First-principles data

1. SiSe (C2): r2SCAN+rVV10 mean atomic volume 23 A^3/atom
2. rhombohedral Fe2Ni3GeO11 (R3m, No. 160): r2SCAN+U mean atomic volume 11 A^3/atom
3. trigonal Pd9Co3Ti4 (P-3m1, No. 164): r2SCAN meta-GGA mean atomic volume 14 A^3/atom
4. orthorhombic GeBPO5 (Pna2_1, No. 33): r2SCAN+rVV10 mean atomic volume 14 A^3/atom
5. MoNiIrSi2 (P21/m): r2SCAN meta-GGA mean atomic volume 13 A^3/atom
6. triclinic AlGaGeO5 (P-1, No. 2), without spin polarization: r2SCAN+U mean atomic volume 10 A^3/atom
7. K4Mg2OsTaO6F6 (I4/mmm): r2SCAN+rVV10 mean atomic volume 12 A^3/atom
8. triclinic CoBiYO6 (P-1, No. 2): r2SCAN+U+rVV10 mean atomic volume 12 A^3/atom
9. rhombohedral RuCuO3 (R3c, No. 161): r2SCAN meta-GGA mean atomic volume 10 A^3/atom
10. orthorhombic Al2Ga2Zn3Mn4Mo2B2 (Cmmm, No. 65): r2SCAN meta-GGA mean atomic volume 13 A^3/atom
11. monoclinic B5AsN4 (P2_1, No. 4): r2SCAN+rVV10 mean atomic volume 10 A^3/atom
12. tetragonal Nb5Cr2O4 (I4/mmm, No. 139): r2SCAN meta-GGA mean atomic volume 12 A^3/atom
13. rhombohedral VF3 (vanadium trifluoride) (R-3c, No. 167): r2SCAN+U+rVV10 mean atomic volume 12 A^3/atom [expt.: volume = 12.95 Å³/atom (diffraction)]
14. rhombohedral Zr2AlSe6 (R-3m, No. 166): r2SCAN+rVV10 mean atomic volume 25 A^3/atom
15. tetragonal Zr4Ca3As3 (P4/nmm, No. 129): r2SCAN meta-GGA mean atomic volume 23 A^3/atom
16. tetragonal Zn5Ta3Ba (I4/mmm, No. 139): r2SCAN meta-GGA mean atomic volume 20 A^3/atom
17. monoclinic Al2Mn2O7 (P2/m, No. 10): r2SCAN meta-GGA mean atomic volume 10 A^3/atom
18. Re2RuZn2P3 (Cm): r2SCAN+rVV10 mean atomic volume 14 A^3/atom
19. rhombohedral MoFeY2O6 (R3, No. 146): r2SCAN+U mean atomic volume 12 A^3/atom
20. triclinic MoMgF8 (P-1, No. 2): r2SCAN+rVV10 mean atomic volume 13 A^3/atom
21. monoclinic La2Si2O7 (lanthanum pyrosilicate) (C2/m, No. 12): HSE06 hybrid DFT mean atomic volume 15 A^3/atom [expt.: La2Si2O7 (P-1): volume = 13.17 Å³/atom (diffraction)]
22. monoclinic CoGe2Se6 (C2/m, No. 12): r2SCAN+rVV10 mean atomic volume 24 A^3/atom
23. orthorhombic W3C2 (Amm2, No. 38): r2SCAN meta-GGA mean atomic volume 12 A^3/atom
24. tetragonal Li7O3 (P4/nmm, No. 129): r2SCAN meta-GGA mean atomic volume 9 A^3/atom